BaSe in P6_3/mmc, no. 194, 0.5 GPa, relaxed from P63/mmc
functional: GGA-PBEsol
theoretical band gap: 1.60 eV
experiment: BaSe (phase not stated) at ambient pressure: band gap 3.42 eV (2 K, indirect, X-Γ)

baddeleyite-type TiO2 in P21/c
functional: GGA-PBEsol
V/N: 9.5 Å3/atom
experiment: volume 8.68 Å³/atom (diffraction)

MoSnS4, nanosheet
functional: DFT-LDA
vacuum work function: 5.90 eV

TiSnS4 in P-3m1, no. 164, +0.8% (0001) biaxial strain
functional: SevenNet-0+D3(BJ) (machine-learned potential)
lowest q = 0 optical phonon frequency ν_opt (minus sign if imaginary): 30.27 1/cm

Ba3MgNb2O9 in P-3m1, no. 164, uniaxial strain ∥ [0001]: -3.6%
functional: GGA-PBEsol
electron effective mass m*: 0.67 m_e

ScFe5 in P6/mmm, no. 191
functional: GGA-PBE
magnetic moment: 1.51 Bohr magnetons per atom

Ru2AuGa in P4/mmm
functional: GGA-PBEsol
theoretical band gap: 0.00 eV

Pb3ZrTi2O9 in Cmmm
functional: GGA-PBEsol
theoretical band gap: 2.02 eV

Sc2InGaO6 in R3, no. 146
functional: PW91
ΔEf: -2.65 eV atom⁻¹

Sn2SiC in R3m, no. 160, 4 GPa
functional: r²SCAN+rVV10
N(E) within ~0.2 eV of EF: 0.377 states/eV per atom
Fermi velocity averaged over the Fermi surface: 7.846 10⁵ m/s

Co6Cd2CN in P4/mmm, no. 123
functional: SevenNet-0 (machine-learned potential)
modulus of rigidity (Hill average): 66.54 GPa
VRH Young's modulus: 176.5 GPa
second-order elastic constant C11: 299.8 GPa
second-order elastic constant C12: 115.3 GPa
second-order elastic constant C13: 110.0 GPa
second-order elastic constant C33: 260.6 GPa

cubic TaC
functional: GGA-PBEsol
ΔEf: -0.68 eV atom⁻¹
experiment: formation enthalpy -144.1 kJ/mol (compiled thermochemical value)

YScTa2O8 in P2, no. 3, +1.5% (010) biaxial strain
functional: PET-OMat-S (machine-learned potential)
V/N: 12.7 Å3/atom

La2AuGe3Si3 in Amm2, no. 38, 1 GPa
functional: GGA-PBEsol
longest Si–X distance (X = first-shell neighbor): 2.431 Å
ΔV/V0: -1.151 %

Mo2Se3Te in P3m1, no. 156, -0.75% (0001) biaxial strain
functional: DFT-LDA
electron effective mass m*: 0.48 m_e

MoSSe in P-3m1, no. 164
functional: DFT-LDA
ΔEf: -0.99 eV atom⁻¹